First-principles data

SrThOS2 (P4/nmm) / r²SCAN+rVV10 / mean atomic volume 21.4 Å3/atom
HfS3Sn (No. 62) / r²SCAN+rVV10 / mean atomic volume 23.7 Å3/atom; vs experiment: volume = 23.42 Å³/atom (diffraction)
platinum digermanide (No. 58) / r²SCAN+rVV10 / mean atomic volume 17.5 Å3/atom; vs experiment: volume = 17.39 Å³/atom (diffraction)
rutile TiO2 (P42/mnm) / DFT-HSE06 / mean atomic volume 10.3 Å3/atom; vs experiment: volume = 10.38 Å³/atom (diffraction)
magnesium plumbide (No. 225) / DFT-PBE / mean atomic volume 27.6 Å3/atom; vs experiment: volume = 26.38 Å³/atom (293 K, diffraction)
BaBiFMg3Sn (No. 129) / DFT-r2SCAN / mean atomic volume 26.4 Å3/atom
Sn4As3 (R-3m) / r²SCAN+rVV10 / mean atomic volume 24.9 Å3/atom; vs experiment: volume = 24.76 Å³/atom (diffraction)
HfZr2 (No. 12) / DFT-r2SCAN / mean atomic volume 23.1 Å3/atom